First-principles data

According to HSE06, scandium yttrium aluminum oxide (ScYAl2O6) (P-3m1) has a calculated smallest direct gap of 5.996 eV. According to PET-MAD-S 1.6 (machine-learned potential), intermetallic AuZn5 (F-43m) has an elastic Debye temperature of 218.2 K. According to r2SCAN, intermetallic V2W2Mo3 (C2/m) ((001) plane strained biaxially by -2.25%) has a volume of 15 Å³/atom. According to HSEsol, CaZn2O3 (Immm) has a calculated band gap of 3.0 eV. According to MACE-MPA-0 (machine-learned potential), tantalum vanadium carbide (Ta4VC4) (I4/m) has an energy of formation of -0.6 eV/atom. At the PBEsol level, cesium bismuth oxide (Cs3BiO4) (Imm2) shows a calculated band gap of 2.0 eV. At the r2SCAN level, CsPuCO5 (P63/mmc) shows an elastic constant C44 of 18.36 GPa, a largest spin moment on one atom of 2.438 μB, a Poisson's ratio (Hill average) of 0.228, a longitudinal speed of sound in a polycrystal of 3.333 km/s, a transverse speed of sound in a polycrystal of 1.979 km/s and an elastic Debye temperature of 253.8 K. According to rMS-RPBEl, intermetallic FeIrPt6 (I4/mmm) (remark: doubtful: it includes the strain energy of another functional's geometry) has an energy of formation of -0.1 eV/atom. At the HSE06 level, In4AlPAs4 (Imm2) shows a calculated band gap of 0.9 eV. According to PBEsol, Y2TaNbO8 (Pnc2) (at 12 GPa) (remark: doubtful) has a hole mass (harmonic mean over directions) of 3.507 m_e. According to r2SCAN, vanadium chromium silicide (V4CrSi3) (I4/mcm) has a volume of 13 Å³/atom. According to LDA, UAsTe (I4/mmm) has a density of states within about 0.2 eV of the Fermi level of 2.380 states/eV per atom, a spin polarisation near the Fermi level of 80.23 % and a largest spin moment on one atom of 1.600 μB. When UAsTe (I4/mmm) is measured, the ordered moment is 1.59 μB (for U, at liquid helium temperature, by neutron diffraction). At the HSE06 level, zirconium tungsten germanide (Zr2WGe6) (C222) shows an energy of formation of -0.4 eV/atom. According to r2SCAN+D4, LuAu2 (P6/mmm) (+3.6% uniaxial strain along [0001]) has a volume of 21 Å³/atom. According to r2SCAN, Ta3Ru3Pd2 (Pmmm) (-2.25% biaxial strain in the (100) plane) has a volume of 15 Å³/atom. According to SevenNet-l3i5 (machine-learned potential), La2TaNbO8 (C2) (+0.8% biaxial strain in the (100) plane) has a volume of 14 Å³/atom. According to PBEsol, intermetallic HfZr3Zn8 (P3m1) has a volume of 16 Å³/atom. At the HSE06 level, InAl5As3P3 (P3m1) shows a mean electron mass of 0.32 m_e. At the r2SCAN level, scandium oxide (Sc3O) (P6322) ((0001) plane strained biaxially by +1.5%) shows a volume of 18 Å³/atom. At the vdW-DF-C09 level, LiSr2AuO4 (P4/mmm) shows a volume of 14 Å³/atom. At the r2SCAN level, cobalt platinum nickel silicide (CoPt2Ni3Si6) (P4mm) (-0.5% uniaxial deformation along [110]) shows a calculated band gap of 0.0 eV. At the HSE12s level, InAl3AsSb3 (P3m1) (same cell size and shape as GaAl3AsSb3) shows a calculated band gap of 1.1 eV. According to PBEsol, Be2AlGaSi2As6 (P1) has an energy of formation of -0.2 eV/atom. According to r2SCAN+SOC, 1T-PdSe2 (P-3m1) has a calculated band gap of 0.0 eV. Measurements on PdSe2 (layered pentagonal, Pbca) find a band gap of 0.5 eV (optical transmission and reflection).